Computed values

[DFT-LDA] Mg2YNi, (001) film, about 12 Å thick (on the ordered crystal's own axes), with In for the outermost Mg: electron work function = 4.2 eV
[DFT (PBEsol)] Hf2ScLiO6 (R3), Co_Li, 1 in every 4 substituted: substitution energy E_sub = 4.2 eV
[DFT-LDA] SnGeSe3 (P-31m), atomically thin sheet, 2 monolayers: computed energy gap = 0.0 eV
[DFT (PBEsol)] A15 Cr3Ge, Sb_Ge, 1 in every 8 substituted: mean density of states in a window of roughly ±0.4 eV centred on EF = 0.784 states/eV per atom
[rVV10] Sn4GeS4Se6 (P3m1), Si_Sn (site 2 of 4), 1 in every 12 substituted: substitution energy E_sub = 0.2 eV
[SevenNet-0 (machine-learned potential)] Ir8Ru (I4/mmm), (110) surface, 11.5 Å thin film: surface energy γ = 2.7 J/m2
[r2SCAN meta-GGA] HfCoSi (Pnma), (001) surface, 10.5 Å film: surface energy γ = 2.9 J/m2
[MACE-MPA-0 (machine-learned potential)] Sn2Ge6SeTe7 (P1), Sn_i⁰, relative to the pure elements, supercell of 32 atoms: energy of formation = 1.3 eV
[r2SCAN meta-GGA] CuYS2 (P3m1): cell volume per atom = 20 Å3/atom [observed: CuYS2 (Pnma): volume = 21.06 Å³/atom (diffraction)]
[PET-MAD-S 1.6 (machine-learned potential)] alpha-Mg2C3: formation energy per atom = 0.0 eV atom⁻¹ [observed: formation enthalpy = 79.5 kJ/mol, or 0.1648 eV/atom (quoted from the NIST-JANAF tables)]
[DFT (PBEsol)] Zr6HfSc (P-6m2), Mo_Zr (site 1 of 2), 1 in every 18 substituted (remark: doubtful): substitution energy E_sub = 1.0 eV
[HSE06 hybrid DFT] cubic Laves phase Co2Ti, Rh_Ti, 1 in every 8 substituted (remark: doubtful: it includes the strain energy of another functional's geometry): substitution energy E_sub = -0.2 eV
[PET-OMat-S (machine-learned potential)] Ni2CoW (I4/mmm), (100) surface, 7.0 Å thin film: surface energy γ = 2.8 J/m2
[r2SCAN meta-GGA] Si5C (P2/m), As_Si (site 3 of 5), 1 in every 20 substituted: lattice parameter a = 6.271 Å, unit-cell edge length b = 3.617 Å, unit-cell parameter c = 8.776 Å, average distance from the dopant site to its 4 nearest neighbors = 2.392 Å, per-atom volume change ΔV/V0 = 0.326 %
[r²SCAN+SOC] Al3Sc2Ge2 (C2/m), (100) surface, 9.6 Å thin film: electron work function = 4.0 eV
[r2SCAN meta-GGA] VTa5CN5 (P3m1), Vac_C⁰, relative to the pure elements, supercell of 48 atoms: energy of formation = 2.1 eV